DFT results

Task: estimate the r2SCAN+U result for orthorhombic NiYO3 perovskite.
Answer: magnetic moment 0.2 μB/atom

Task: estimate the r2SCAN+rVV10 result for VCr3InTe8 (No. 160).
Answer: magnetic moment 0.8 μB/atom

Q: What does r2SCAN give for Zr6NiCl15 (No. 229)?
A: The magnetic moment is 0.0 μB/atom.

Q: What does r2SCAN+rVV10 give for Nb3Cl8 (P-3m1)?
A: The magnetic moment is 0.0 μB/atom.

Task: estimate the r2SCAN+U result for α-Ni2P2O7 (No. 14).
Answer: magnetic moment 0.1 μB/atom

Q: What does r2SCAN give for EuSeO3Cl (No. 62)?
A: The magnetic moment is 0.0 μB/atom.

Q: What does r2SCAN give for Nb3CaO6 (No. 71)?
A: The magnetic moment is 0.0 μB/atom.

Q: What does r2SCAN+U give for PdFeSr2O6 (No. 148)?
A: The magnetic moment is 0.1 μB/atom.

Task: estimate the r2SCAN+U result for GaCrB2O6 (No. 148).
Answer: magnetic moment 0.3 μB/atom

Task: estimate the r2SCAN result for ZrHfN (No. 156).
Answer: magnetic moment 0.1 μB/atom

Q: What does r2SCAN give for Bi2YbO4I (No. 123)?
A: The magnetic moment is 0.0 μB/atom.
As measured, it has a saturation moment per atom of 0.225 μB (tetragonal P4/mmm, powder, in a saturating field, 0.4 K, isothermal magnetization up to 70 kOe).

Q: What does r2SCAN give for Cs4K2CuSi2O8 (P42/mnm)?
A: The magnetic moment is 0.1 μB/atom.

Q: What does r2SCAN+U give for Fe14O15 (No. 2)?
A: The magnetic moment is 0.0 μB/atom.

Task: estimate the r2SCAN+U result for PdF2-type CoF2.
Answer: magnetic moment 0.0 μB/atom

Task: estimate the r2SCAN+U result for GaNiAgF6 (No. 163).
Answer: magnetic moment 0.2 μB/atom

Q: What does r2SCAN give for Al2CuSi2O7F2 (No. 62)?
A: The magnetic moment is 0.0 μB/atom.